Calculated properties

We ran r2SCAN+rVV10 on a 2D sheet of Bi2S3 (R-3m) (3 layers thick) and found that its ionization potential (IP) is 6.33 eV.
When VTa2N3 (P-62m) is calculated with SevenNet-0 (machine-learned potential), the second-order elastic constant C11 is 213.3 GPa, the second-order elastic constant C12 is 312.4 GPa, the second-order elastic constant C13 is 186.4 GPa, the second-order elastic constant C33 is 460.1 GPa and the second-order elastic constant C44 is 57.25 GPa.
When the (100) surface plane of Li3PS4 (I-42m) (slab thickness = 5.6 Å) is calculated with PBE, the specific surface energy is 0.41 J/m2.
We ran r²SCAN on Cd2SeS (P-4m2) and found that its mass density is 5.138 g/cm³, its mean nearest-neighbor separation is 2.582 Å, its avg. distance from S to its 4 NNs is 2.562 Å and its avg. distance from Se to its 4 NNs is 2.644 Å.
When the (11-20) surface of NaInF4 (R-3m) (5.8 Å film) is calculated with PBE, the EA is 4.49 eV.
When a 2D sheet of 2H-MoTe2 (4 layers thick) is calculated with rev-vdW-DF2, the average electron effective mass is 0.53 m_0.
We ran PBEsol on the (11-20) surface plane of ZnMgO2 (P3m1) (slab thickness = 8.2 Å) and found that its EA is 3.65 eV.
When Si4GeC3 (P-43m) is calculated with PBEsol, the mixing energy relative to SiGe and SiC in the F-43m structure is 396.6 meV per atom.
When S_Ga^0 in a sheet of GaS (36 atoms per supercell) is calculated with LDA (remark: doubtful), the EA is 5.99 eV.
We ran PET-OMat-S (machine-learned potential) on Bi3Pt4Sb5 (R3) and found that its incompressibility is 92 GPa.
When Pd3NiPt4Fe4 (P1) is calculated with r²SCAN, the DOS near E_F (about ±0.4 eV) is 0.706 states/eV per atom, the DOS spin polarization near E_F is -55.04 % and the largest local magnetic moment (spin contribution) is 3.364 μ_B.
We ran PBE on Hg3SI (Pm-3m) (remark: doubtful) and found that its DOS near E_F (about ±0.4 eV) is 0.351 states/eV per atom.
When a 2D sheet of NiPbI4 (C2/m) (2 layers thick) is calculated with rev-vdW-DF2, the ionization potential (IP) is 5.83 eV.
As measured, Ag (Fm-3m) has a mean surface energy of 1.14 J/m² (crystal-vapor). When the (10-11) surface plane of Ag (R-3m) (slab thickness = 12.3 Å) is calculated with PBEsol, the specific surface energy is 1.03 J/m2.
When Ta_Mo (next to 6 Se) in Mo2Se3Te (P3m1) (12.5% Ta-doped) is calculated with r2SCAN+D3(BJ), the unit cell dimension a is 3.386 Å, the lattice parameter c is 13.10 Å, the average of the 6 shortest interatomic distances from the doping site is 2.567 Å and the volume change per atom is 0.380 %.
When the (110) surface plane of Si3C2Ge (C222_1) (slab thickness = 4.5 Å) is calculated with PBEsol (remark: doubtful: the gap is so narrow that the bands may be crossed or inverted), the calculated minimum direct band gap is 0.153 eV.
When the (11-20) surface of PbCdSeTe (R3m) (6.4 Å film) is calculated with PBE, the EA is 3.27 eV.
When Sb3AsO6 (P2_1) is calculated with PBE+D3(BJ), the avg. distance from Sb to its 3 NNs is 2.039 Å.
We ran PET-OMAD-S (machine-learned potential) on the (010) surface plane of SnSi2CGe2 (Imm2) (slab thickness = 5.8 Å) and found that its specific surface energy is 1.09 J/m2.
We ran PET-MAD-S 1.6+D3(BJ) (machine-learned potential) on Al2In2BAs5 (Cm) (remark: without LO-TO splitting) and found that its maximum zone-center phonon frequency (no LO-TO splitting) is 583 cm^-1.
We ran WC on PbSn2Sr (P4/mmm) and found that its enthalpy of formation is -0.48 eV per atom.
When the (100) surface plane of NbTaAsP (Imm2) (slab thickness = 6.7 Å) is calculated with PBEsol, the DOS near E_F (about ±0.2 eV) is 0.517 states/eV per atom.
When a sheet of SnSSe (Cm) (2 layers) is calculated with PBE+D3(BJ), the orientationally averaged effective hole mass (harmonic average) is 0.369 m_0.
When the (001) surface plane of Ge (film thickness: 17.3 Å, termination: H) is calculated with HSE06, the calculated electronic band gap is 1.12 eV.
Measurements on PtS (P42/mmc) find a volume of 18.36 Å³/atom (diffraction). We ran PET-OMat-S (machine-learned potential) on tetragonal PtS and found that its mean atomic volume is 19.0 Å^3/atom.
As measured, MgO (Fm-3m) has an ionisation energy of 9.1 eV (UPS). When the (001) surface plane of MgO (slab thickness = 8.4 Å) is calculated with rSCAN, the ionization potential (IP) is 5.54 eV.
When the (010) surface plane of SnGe2SeTe2 (Cm) (slab thickness = 6.3 Å) is calculated with PW91, the EA is 4.24 eV.
We ran PBE+D3 on the (100) surface plane of CdCaF4 (Pmmn) (slab thickness = 3.9 Å) (remark: doubtful: it includes the strain energy of another functional's geometry) and found that its specific surface energy is 0.61 J/m2.
When WTaO4 (Cmmm) is calculated with LDA, the DOS near E_F (about ±0.2 eV) is 0.507 states/eV per atom.
We ran PBEsol on the (11-20) surface plane of Al3P2As (P3m1) (slab thickness = 9.8 Å) and found that its specific surface energy is 0.92 J/m2.
When N_O (next to 4 Be) in CuBe3O4 (Amm2) (on 1 of 16 sublattice sites) is calculated with HSE06, the net magnetic moment of the simulation cell (spin only) is 5 μ_B and the largest local magnetic moment (spin contribution) is 0.822 μ_B.
We ran r²SCAN on Hf_Th in Fe2Th (Fd-3m) (12.5% Hf-doped) and found that its unit cell dimension a is 7.425 Å, its average of the 16 shortest interatomic distances from the doping site is 3.065 Å and its volume change per atom is -2.147 %.